Simulation summary

Task: estimate the r2SCAN+U result for Mn3HF5 (space group I41md).
Answer: computed Eg^dir 3.53 eV

Task: estimate the DFT-r2SCAN result for Na2LiAlF6 (space group Fm-3m).
Answer: computed Eg^dir 7.81 eV

Q: What does DFT-r2SCAN give for CuFe3Sb2O8 (space group R-3m)?
A: The computed Eg^dir is 0.96 eV.

Q: What does DFT-r2SCAN give for Li4FeN2 (space group P-1)?
A: The computed Eg^dir is 0.78 eV.

Task: estimate the r2SCAN+rVV10 result for α-ScO(OH).
Answer: computed Eg^dir 5.28 eV

Q: What does DFT-HSE06 give for LuIrTeO6 (space group P312)?
A: The computed Eg^dir is 3.26 eV and the density is 8.87 g/cm^3.

Task: estimate the DFT-HSE06 result for Rb2SiF6 (space group P63mc).
Answer: computed Eg^dir 9.64 eV

Q: What does DFT-HSE06 give for Na5CoO4F2 (space group P-1)?
A: The computed Eg^dir is 2.72 eV and the density is 2.89 g/cm^3.

Q: What does DFT-HSE06 give for Ge4P3H7 (space group P1)?
A: The computed Eg^dir is 0.92 eV.

Task: estimate the DFT-HSE06 result for NbTeBr3 (space group P2/c).
Answer: computed Eg^dir 1.70 eV

Task: estimate the DFT-HSE06 result for ferroelectric RbH2PO4.
Answer: computed Eg^dir 7.00 eV, density 2.76 g/cm^3 and formation energy ΔEcp relative to the most competing phases -20 meV/atom
Experimentally, RbH2PO4 (I-42d) has a density of 2.805 g/cm³ (single crystal).

Q: What does r2SCANh give for AgBi2O2Br3 (space group Imm2)?
A: The computed Eg^dir is 1.06 eV and the density is 7.25 g/cm^3.

Task: estimate the DFT-HSE06 result for Tl2Cd3(CN2)4 (space group C2/m).
Answer: computed Eg^dir 2.62 eV

Task: estimate the r2SCAN+U+rVV10 result for LiTl3MnCl6 (space group R-3m).
Answer: computed Eg^dir 3.12 eV

Q: What does DFT-r2SCAN give for CsCuF6 (space group R-3)?
A: The computed Eg^dir is 1.36 eV.

Task: estimate the DFT-HSE06 result for Hg3Te2Cl2 (space group I213).
Answer: computed Eg^dir 2.87 eV
In experiments on it, the smallest direct gap is 2.82 eV (295 K, absorption edge).

Q: What does DFT-HSE06 give for WMo2Se6 (space group Cmcm)?
A: The computed Eg^dir is 1.52 eV.

Task: estimate the DFT-HSE06 result for CsLaTiO4 (space group P4/nmm).
Answer: computed Eg^dir 3.75 eV, density 5.44 g/cm^3 and formation energy ΔEcp relative to the most competing phases 83 meV/atom

Task: estimate the HSE06+D3 result for B8Se6S9 (space group P63/m).
Answer: computed Eg^dir 2.60 eV, density 2.29 g/cm^3 and formation energy ΔEcp relative to the most competing phases 66 meV/atom

Task: estimate the DFT-HSE06 result for Na5Te3 (space group I4/m).
Answer: computed Eg^dir 2.23 eV

Task: estimate the DFT-PBE result for Gd2O2Te (space group I4/mmm).
Answer: computed Eg^dir 1.22 eV

Q: What does DFT-HSE06 give for Ir2Se2BrCl (space group Pmc21)?
A: The computed Eg^dir is 2.47 eV.

Task: estimate the r2SCANh result for BaSr4S5 (space group Immm).
Answer: computed Eg^dir 3.52 eV, density 3.76 g/cm^3 and formation energy ΔEcp relative to the most competing phases 14 meV/atom

Task: estimate the DFT-HSE06 result for Be2PdS3 (space group P42/mmc).
Answer: computed Eg^dir 2.55 eV